DFT results

MnNiCl4 (P4/nbm); PBEsol; heat of formation: -0.62 eV atom⁻¹
I3NaPb (Pm-3m); GW (G₀W₀@PBE); calculated E_gap: 2.09 eV
GePd2Si (Pmc21), +2% uniaxial strain along [001]; PBEsol; V/N: 15.2 Å³ per atom
N2TaV (P-6), at 4.5 GPa; PBE; unit-cell parameter a: 5.058 Å; unit-cell parameter c: 5.615 Å; density: 10.41 g/cm^3; average nearest-neighbor distance: 2.010 Å; shortest V nearest-neighbour distance: 1.923 Å; distance from V to its farthest first-shell neighbor: 2.077 Å
WMoS2Se2 (P-6m2), +1% biaxial strain in the (0001) plane; GW (G₀W₀@PBE); calculated E_gap: 0.89 eV [experimental value: WMoS2Se2 (alloy, P63/mmc): optical gap = 1.74 eV (nanostructure, UV-Vis absorbance)]
Mn3O7Zn (R-3), -2% biaxial strain in the (0001) plane; MACE-MPA-0 (machine-learned potential); V/N: 11.2 Å³ per atom
beta-quartz O2Si, -2% biaxial strain in the (10-10) plane; PBE; strain energy: 7.523 meV/atom; average in-plane normal stress (+ tensile, − compressive): -4.216 GPa
Al2GaInO6 (Cm); PBEsol; bulk modulus K: 142 GPa
Ag2F7MnZn (Imma); r2SCAN; total magnetic moment per atom: 0.36 μB/atom
Co3Fe (C2/m); PBE; total magnetic moment per atom: 1.88 μB/atom
CoNi6Pt (P4/mmm); PBEsol; density: 11.38 g/cm^3; average nearest-neighbor distance: 2.455 Å; unit-cell parameter a: 3.543 Å; unit-cell parameter c: 7.044 Å; avg. NN distance at the Co site (12 neighbors): 2.461 Å
L12 FePd3; PBE; total magnetic moment per atom: 1.08 μB/atom [experimental value: saturation moment per atom = 1.06 μB (Cu3Au type, 300 K)]
ClIn, sheet; PBE; average nearest-neighbor distance: 2.852 Å; thickness between the outermost atoms: 3.400 Å; unit-cell parameter a: 4.434 Å; avg. NN distance at the Cl site (5 neighbors): 3.117 Å
Hf3ReS4Se4 (P3m1), at 4 GPa; rSCAN; N(E) within ~0.4 eV of E_F: 0.278 states/eV per atom; spin polarisation near the Fermi level: 6.81 %; highest spin magnetic moment among all atomic sites: 0.337 Bohr magnetons
B4SnZn (Pmmm); TPSS (remark: doubtful: it includes the strain energy of another functional's geometry); heat of formation: 0.46 eV atom⁻¹
BaI3Rb (Pnma), on the lattice of RbPbI3; PBEsol; average nearest-neighbor distance: 3.358 Å; avg. NN distance at the Ba site (6 neighbors): 3.361 Å